[PBEsol] Ba1 Se4 Ti1 Zn1, (100)-oriented film, ~12 Å thick, indexed on the ordered crystal's axes: cell parameter a = 5.972 Å, b = 8.145 Å, mean NN distance = 2.529 Å, thickness d from the bottommost to the topmost atom = 10.79 Å
[r²SCAN+SOC] Mg2 Rh3 Si1 (space group No. 65), point defect Vac_Mg (q = 0) (next to 4 Mg, 8 Rh and 2 Si), 36-atom host supercell, chemical potentials taken from the elemental phases (remark: doubtful: it includes the strain energy of another functional's geometry): energy of formation = 3.0 eV
[rVV10] BiSb3S2Se4 (space group Pm): hole effective mass m_h* harmonically averaged over directions = 0.485 m₀, modulus of rigidity (Hill average) = 19.82 GPa, VRH Young's modulus = 49.48 GPa, frequency of the highest optical mode at Γ in the computed cell = 237.9 1/cm, mixing enthalpy with respect to R3m Sb2SSe2 and R3m Bi2SSe2 = 1.721 meV/atom, VRH Poisson's ratio = 0.249
[HISS] LaCu2GaSn (space group P4/nmm), (100) surface, 4.4 Å film: theoretical band gap = 0.0 eV
[optPBE-vdW] Sn2 Zn1 (space group No. 140), point defect Ga_Zn, substituted fraction x = 1/8: ΔE_sub = 0.1 eV
[HISS] Ca3 Pd4 Sn2 (010) (space group No. 12), 6.8 Å thick: theoretical band gap = 0.0 eV
[HSE06] Bi1 In1 O3 (space group No. 62), point defect Tl_In, substituted fraction x = 1/8: cell parameter a = 6.062 Å, b = 8.124 Å, lattice parameter c = 5.603 Å, doped-site bond distance d_avg, averaged over the 6 nearest neighbours = 2.261 Å, change in average atomic volume = 0.933 %
[LDA] Cu2SiTe3 (space group Cc), (010) surface, 12.5 Å film (remark: doubtful: it includes the strain energy of another functional's geometry): specific surface energy = 0.5 J/m²
[HSE06] ordered CuGaSe1.5Te0.5 (space group No. 5): E_f = -0.6 eV per atom
[PBEsol] Pd1 Rh3 (110) (space group No. 123), 3.8 Å thick: workfunction = 5.3 eV
[PBEsol+D3] LiF (space group Fm-3m), neutral Li vacancy, 32-atom cell: total magnetization of the cell = 0.996 Bohr magnetons, largest single-site spin moment (m_max) = 0.099 Bohr magnetons
[PBEsol] Ag4 Cu1 Mg5 (space group No. 123): lowest optical-branch frequency at the BZ center (negative for an imaginary mode) = 57.03 1/cm
[rev-vdW-DF2] tsumoite (BiTe), point defect Pt_Bi (site 2 of 3), substituted fraction x = 1/18: total magnetization of the cell = 1.002 Bohr magnetons, largest single-site spin moment (m_max) = 0.185 Bohr magnetons
[r²SCAN+D3(BJ)-ATM] ordered Hf0.2Zr0.8Se2 (space group No. 12), point defect Vac_Se (q = 0) (site 1 of 5), 30 atoms/cell (remark: doubtful: the moment doesn't fit the electron count, so bands are partly filled on this k-mesh): total magnetization of the cell = 0.642 Bohr magnetons, largest single-site spin moment (m_max) = 0.078 Bohr magnetons
[HSEsol] Bi1 Cl1 O2 Sr1 (010) (space group No. 11), 4.2 Å thick: theoretical lowest direct band-gap energy E_dir = 4.203 eV [experiment: bulk Bi1 Cl1 O2 Sr1 (Cmcm): band gap = 3.5 eV (powder)]
[r2SCAN] Hf2 S4 Se2 Ti1 (space group No. 164) (remark: doubtful: it includes the strain energy of another functional's geometry): E_f = -1.6 eV per atom
[r²SCAN-L] L12 CrPt3: average DOS within approximately ±0.4 eV of the Fermi level = 1.095 states/eV per atom, spin polarization ratio near the Fermi energy = 54.16 %, largest single-site spin moment (m_max) = 2.868 Bohr magnetons [experiment: ordered moment = 2.22 μB (for Cr, 300 K, ordered alloy)]
[HSE06] InAl5As6 (space group P1), neutral Al-on-As antisite (site 3 of 3), 36-atom cell: theoretical largest energy gap near the Fermi level = 0.568 eV, theoretical ε(lowest unoccupied) − ε(highest occupied) = 0.397 eV, total magnetization of the cell = 2 Bohr magnetons, largest single-site spin moment (m_max) = 0.163 Bohr magnetons
[PET-OMat-S (machine-learned potential)] Cd2Zn3S2Te3 (space group R3m): modulus of rigidity (Hill average) = 17.56 GPa, VRH Young's modulus = 46.58 GPa, C11 = 71.68 GPa, C12 = 31.50 GPa, C13 = 27.74 GPa, C33 = 86.08 GPa
[PBEsol] Pt1 Rh1 Sr6 (space group No. 163), point defect Vac_Pt (q = 0), 32 atoms/cell: average DOS within approximately ±0.4 eV of the Fermi level = 0.650 states/eV per atom
[PBEsol] Br6 Cr1 Cs2 K1 (space group No. 225): largest single-site spin moment (m_max) = 2.841 Bohr magnetons
[r2SCAN] Ag1 Co7 Cu2 (space group No. 38): atomic volume = 12 Å^3/atom
[PBEsol] Ag1 In2 Sc3 (110) (space group No. 123), 9.5 Å thick (remark: doubtful): average DOS within approximately ±0.2 eV of the Fermi level = 1.016 states/eV per atom
[optPBE-vdW] Ga2 La1 Y1 (110) (space group No. 123), 5.1 Å thick: workfunction = 3.2 eV
[RPA@r²SCAN] ordered Mg0.5Zn0.5CN2 (space group No. 10): mixing enthalpy with respect to R-3m MgCN2 and R-3m ZnCN2 = -0.769 meV/atom
[r2SCAN] Co3GaAl2 (space group P4/mmm), (110) surface, 8.0 Å film: workfunction = 4.9 eV
[rVV10] Zr3TaTe8 (space group R-3m): atomic volume = 31 Å^3/atom
[GAM] Fe1 P1 Pd1 Pt4 (space group No. 123), point defect Pt_Pd (q = 0), 28-atom host supercell, chemical potentials taken from the elemental phases (remark: not the ground state; doubtful: it includes the strain energy of another functional's geometry): energy of formation = -0.1 eV
[PBEsol] Cr1 S3 Th1 (100) (space group No. 62), 10.6 Å thick (remark: not the ground state): specific surface energy = 0.8 J/m²
[PBEsol] Ag2 Be1 S4 Sn1 (space group No. 82): CBM effective mass = 0.16 m₀
[PBEsol] ordered Ge0.5Sn0.5Se0.25S0.25Te0.5 (space group No. 6): mixing enthalpy with respect to R3m GeSnSTe and R3m GeSnSeTe = 2.454 meV/atom
[rVV10] UO2F2 (space group R-3m): atomic volume = 16 Å^3/atom [experiment: volume = 16.03 Å³/atom (diffraction)]